[r2SCAN+rVV10] C₄H₈Br₂N₄ (space group P2₁/c, #14): computed least direct gap = 3.96 eV
[HSE06 hybrid DFT] TiV₃O₈ (space group P1, #1): computed least direct gap = 2.35 eV
[HSE06 hybrid DFT] Na3DyBi2Se6 (space group C2/m) (remark: 4f levels left out): computed least direct gap = 2.66 eV
[HSE06 hybrid DFT] SrMn₃(CO₃)₄ (space group R32, #155): computed least direct gap = 5.26 eV
[HSE06 hybrid DFT] SrInF₅ (space group C2/c, #15): computed least direct gap = 6.85 eV, computed band gap with spin-orbit coupling = 6.85 eV
[HSE06 hybrid DFT] Sr4CrTaO8 (space group Cmmm): computed least direct gap = 4.35 eV, computed band gap with spin-orbit coupling = 4.28 eV
[HSE06 hybrid DFT] C10H24CuN4O14 (space group P-1): computed least direct gap = 4.54 eV
[HSE06 hybrid DFT] BaTmFe4O7 (space group P21) (remark: 4f levels left out): computed least direct gap = 2.33 eV
[HSE06 hybrid DFT] Ba(BrO₃)₂ (space group C2/c, #15): computed least direct gap = 6.02 eV, computed band gap with spin-orbit coupling = 5.99 eV
[r2SCAN meta-GGA] SnIrSe (space group P21/c): computed least direct gap = 1.02 eV, computed band gap with spin-orbit coupling = 0.55 eV
[r2SCAN meta-GGA] Nd₂Cu₂O₂SeS (space group P4mm, #99) (remark: 4f levels left out): computed least direct gap = 1.97 eV
[r2SCAN+rVV10] Rb₃Sn₂I₅Cl₂ (space group I4/mmm, #139): computed least direct gap = 0.81 eV, computed band gap with spin-orbit coupling = 0.59 eV
[HSE06 hybrid DFT] BaB₄S₇ (space group Pmn2₁, #31): computed least direct gap = 3.78 eV, computed band gap with spin-orbit coupling = 3.76 eV
[HSE06 hybrid DFT] Cs₂Cu(SeO₄)₂·4H₂O (space group P2₁/c, #14): computed least direct gap = 4.81 eV
[HSE06 hybrid DFT] Hf₂Ni₂AlBi (space group I4̄2d, #122): computed least direct gap = 0.52 eV, computed band gap with spin-orbit coupling = 0.48 eV, computed least direct gap with spin-orbit coupling = 0.48 eV
[HSE06 hybrid DFT] MnSn₂I₆ (space group P3̄1m, #162): computed least direct gap = 2.67 eV, computed band gap with spin-orbit coupling = 2.57 eV
[HSE06 hybrid DFT] Tl2HgAuCl6 (space group C2/m): computed least direct gap = 1.55 eV, computed band gap with spin-orbit coupling = 1.50 eV
[HSE06 hybrid DFT] Sm4O4Se3 (space group Amm2) (remark: 4f levels left out): computed least direct gap = 2.16 eV; vs experimental value: band gap 1.9 eV (diffuse reflectance)
[r2SCAN+rVV10] C₈H₉BrO₂ (space group Pnma, #62): computed least direct gap = 3.95 eV
[HSE06 hybrid DFT] SrTaF₇ (space group P2₁/m, #11): computed least direct gap = 7.98 eV, computed band gap with spin-orbit coupling = 7.87 eV, computed least direct gap with spin-orbit coupling = 7.94 eV
[r2SCAN+rVV10] C₉H₁₄BrN (space group P2₁, #4): computed least direct gap = 4.44 eV
[HSE06 hybrid DFT] Ga₂Al₄O₈(O₂) (space group Pnnm, #58): computed least direct gap = 5.72 eV, computed band gap with spin-orbit coupling = 5.66 eV
[HSE06 hybrid DFT] Cs2RbHgF5 (space group Immm): computed least direct gap = 4.66 eV, computed band gap with spin-orbit coupling = 4.14 eV, computed least direct gap with spin-orbit coupling = 4.57 eV
[HSE06 hybrid DFT] KIn₂CrCl₆ (space group P2₁/c, #14): computed least direct gap = 2.43 eV
[HSE06 hybrid DFT] Rb₂Tm₂PuS₆ (space group C2/m, #12) (remark: 4f levels left out): computed least direct gap = 2.20 eV
[HSE06 hybrid DFT] C4H8CuN2O4 (space group P21/c): computed least direct gap = 4.14 eV
[r2SCAN+rVV10] Rb2AgAcBr6 (space group P21/c): computed least direct gap = 3.96 eV, computed band gap with spin-orbit coupling = 3.63 eV
[r2SCAN+U] Ca₂ScCrO₆ (space group P2₁/c, #14): computed least direct gap = 0.51 eV
[r2SCAN+rVV10] C₆H₁₀NO₅P (space group P1̄, #2): computed least direct gap = 3.87 eV
[r2SCAN+U] LiV(SO₄)₂ (space group P1, #1): computed least direct gap = 1.45 eV
[HSE06 hybrid DFT] AcHBr₂ (space group P6₃/mmc, #194): computed least direct gap = 5.31 eV, computed band gap with spin-orbit coupling = 5.29 eV, computed least direct gap with spin-orbit coupling = 5.29 eV
[r2SCAN meta-GGA] Fr₂Na₃H₅ (space group C2/m, #12): computed least direct gap = 3.49 eV, computed band gap with spin-orbit coupling = 3.48 eV, computed least direct gap with spin-orbit coupling = 3.48 eV